Rb2BaPt2(CN)8 (P4/mmm): theory against experiment

Volume
- calculated, r2SCAN: 20.29 Å³/atom
- calculated, HSE06: 21.01 Å³/atom
- lab: 20.13 Å³/atom (298 K, diffraction)